DFT results

PET-OMat-S (machine-learned potential) run on VCo2Sn [Fm-3m] finished: atomic volume = 13.6 Å3/atom [lab value: volume 13.46 Å³/atom (diffraction)]
r²SCAN+D3(BJ) run on monoclinic MoWS2Se2 [Pm, monoclinic] finished: atomic volume = 19.2 Å3/atom
PET-OMat-S (machine-learned potential) run on hexagonal MoHfN2 [P-6m2, hexagonal] finished: atomic volume = 10.7 Å3/atom
GFN1-xTB (tight binding) run on orthorhombic RuNiCo2Si8 [Pmm2, orthorhombic] finished: atomic volume = 14.6 Å3/atom
DFT-PBEsol run on rhombohedral Lu2O3 (lutetia) [R-3c, rhombohedral] finished: atomic volume = 13.4 Å3/atom [lab value: Lu2O3 (I213): volume 14.02 Å³/atom (diffraction)]
DFT-PBE run on triclinic SiGeS4O12 [P-1, triclinic] finished: atomic volume = 13.2 Å3/atom
DFT-r2SCAN run on C14 Al2Hf [P6_3/mmc, hexagonal] finished: atomic volume = 17.0 Å3/atom
DFT-PBE run on cubic LAO [Pm-3m, cubic] finished: atomic volume = 11.1 Å3/atom [lab value: volume 11.08 Å³/atom (diffraction)]
rev-vdW-DF2 run on WTe2 [R3m] finished: atomic volume = 25.7 Å3/atom
DFT-r2SCAN run on RuNiAl2 [P4/mmm] finished: atomic volume = 12.6 Å3/atom
PET-OMat-S (machine-learned potential) run on MoCrSi2 [P21] finished: atomic volume = 13.4 Å3/atom
DFT-PBE run on scandium aluminate perovskite finished: atomic volume = 9.6 Å3/atom [lab value: volume 9.30 Å³/atom (283 K, diffraction)]
DFT-PBEsol run on hexagonal Zn3Ni4La2Ge3 [P6/mmm, hexagonal] finished: atomic volume = 16.0 Å3/atom
DFT-PBE run on PtZn [C2/m] finished: atomic volume = 14.6 Å3/atom [lab value: PtZn (P4/mmm): volume 14.40 Å³/atom (diffraction)]
DFT-PBE run on triclinic Si5C4Sn [P1, triclinic] finished: atomic volume = 13.3 Å3/atom
rev-vdW-DF2 run on GeSb2Se4 [R3m] finished: atomic volume = 26.1 Å3/atom
DFT-PBE run on rhombohedral ZnMg4O5 [R-3m, rhombohedral] finished: atomic volume = 9.7 Å3/atom
MACE-MPA-0 (machine-learned potential) run on tetragonal Ga3As2N [I-4m2, tetragonal] finished: atomic volume = 19.1 Å3/atom
MACE-MPA-0+D3(BJ) (machine-learned potential) run on monoclinic GeSiN2O [P2_1, monoclinic] finished: atomic volume = 12.9 Å3/atom
DFT-PBE run on monoclinic InAl5P4As2 [Cm, monoclinic] finished: atomic volume = 22.7 Å3/atom
DFT-PBEsol run on L12 AgAu3 [Pm-3m] finished: atomic volume = 16.9 Å3/atom
GFN1-xTB (tight binding) run on trigonal Sn3CSi20 [P3m1, trigonal] finished: atomic volume = 21.6 Å3/atom
DFT-PBE run on rhombohedral YKS2 [R-3m, rhombohedral] finished: atomic volume = 26.2 Å3/atom [lab value: volume 25.54 Å³/atom (293 K, diffraction)]
PET-OMAD-S (machine-learned potential) run on tetragonal Ga3AsSb2 [I-4m2, tetragonal] finished: atomic volume = 26.5 Å3/atom
DFT-PBEsol run on orthorhombic CoFe2 [Fmmm, orthorhombic] finished: atomic volume = 11.0 Å3/atom
DFT (LDA) run on CoNiAs2 [Pmma] finished: atomic volume = 13.2 Å3/atom
DFT-PBEsol run on Al4AsSb3 [P-43m] finished: atomic volume = 27.5 Å3/atom
MACE-MPA-0+D3(BJ) (machine-learned potential) run on monoclinic Ga3InO6 [Cm, monoclinic] finished: atomic volume = 11.6 Å3/atom
rigid-ion Morse (force field) run on tetragonal TiSrBaO4 [I4mm, tetragonal] finished: atomic volume = 14.6 Å3/atom
PET-OMat-S (machine-learned potential) run on orthorhombic Al4P3As [Amm2, orthorhombic] finished: atomic volume = 21.5 Å3/atom
Stillinger-Weber (force field) run on HgZnS2 [R3m] finished: atomic volume = 22.3 Å3/atom
Tersoff (force field) run on orthorhombic tridymite (SiO2) [C2221] finished: atomic volume = 15.7 Å3/atom [lab value: volume 15.08 Å³/atom (diffraction)]